Simulation summary

tetragonal BiMn2O10Pb5 (space group I4/mmm); PBE+U; volume per atom: 15.1 A^3/atom
trigonal Al2Si2Sr (space group P-3m1), ε_[0001] = +1%, uniaxial; CHGNet 0.3.0 (machine-learned potential); volume per atom: 23.0 A^3/atom
orthorhombic PZT 50/50 (space group Amm2); PET-OMAD-S+D3(BJ) (machine-learned potential); volume per atom: 13.2 A^3/atom
monoclinic S4SnTi (space group Cm), (100) in-plane biaxial strain of -3%; PBE+D3(BJ); volume per atom: 20.0 A^3/atom
cubic LiMn2Te4 (space group Fd-3m), (001)-layered antiferromagnetic order; PBE; volume per atom: 26.7 A^3/atom
TaMo (space group Cmmm), +1.6% biaxial strain in the (001) plane; optB88-vdW; volume per atom: 17.1 A^3/atom
rhombohedral Li2NbO6Ta (space group R-3); PET-OMat-S+D3(BJ) (machine-learned potential); volume per atom: 10.7 A^3/atom
tetragonal lutetium oxychloride (space group P4/nmm); r²SCAN+rVV10; volume per atom: 15.9 A^3/atom
tetragonal Ba2S3 (space group I4_1md); PBE; volume per atom: 30.0 A^3/atom
orthorhombic As3GaIn3P (space group Pmm2), (001) in-plane biaxial strain of -3%; PET-OMAD-S (machine-learned potential); volume per atom: 25.4 A^3/atom
triclinic sodium manganese dioxide (space group P-1), under 4.5 GPa pressure; PBE; volume per atom: 10.7 A^3/atom [experimental value: NaMnO2 (C2/m) at ambient pressure: volume 10.70 Å³/atom (diffraction)]
trigonal CaHfLa2 (space group P-3m1); optB88-vdW; volume per atom: 34.0 A^3/atom